Calculated properties

According to r²SCAN, RhAu8 [I4/mmm] has a K0 of 163 GPa.

At the r²SCAN level, rutile CrO2 shows a K0 of 255 GPa. Experiment gives it a bulk modulus of 235 GPa (powder, high-pressure X-ray diffraction).

According to r²SCAN, Hf3WN4 [Pm-3m] (no spin) has a K0 of 302 GPa.

At the r²SCAN level, Sr2(CN2)Br2 [C2/m] shows a K0 of 41 GPa.

According to r2SCAN+rVV10, BiSbTe3 [R3m] has a K0 of 30 GPa.

At the r²SCAN level, orthorhombic perovskite CaIrO3 shows a K0 of 194 GPa. Experiment gives it a bulk modulus of 198 GPa (single crystal, single-crystal compression to 8 GPa).

At the r²SCAN level, Mn2Co3Al [Cmmm] shows a K0 of 197 GPa.

According to r²SCAN, Sr3Ga4O9 [P-1] has a K0 of 82 GPa.

According to r2SCAN+U, Ca3LaCr2Ti2O12 [Pm] has a K0 of 192 GPa.

At the r2SCAN+rVV10 level, Ge3P4 [P-43m] shows a K0 of 66 GPa.

According to r2SCAN+rVV10, Cu3SbTe4 [I-42m] has a K0 of 57 GPa.

According to r²SCAN, Zr3V4Fe2 [P-1] has a K0 of 120 GPa.

According to r²SCAN, half-Heusler MgCuBi [F-43m] has a K0 of 64 GPa.

According to r²SCAN, Nb3P [I-4] has a K0 of 205 GPa.

At the r²SCAN level, double perovskite Ba2FeMoO6 shows a K0 of 158 GPa. In experiments on Ba2FeMoO6 (tetragonal double perovskite, I4/mmm), the bulk modulus is 190 GPa (290 K, equation-of-state fit to 4.7 GPa, pressure derivative 4, high-pressure neutron diffraction).

At the r²SCAN level, FeSbS [P21/c] shows a K0 of 128 GPa.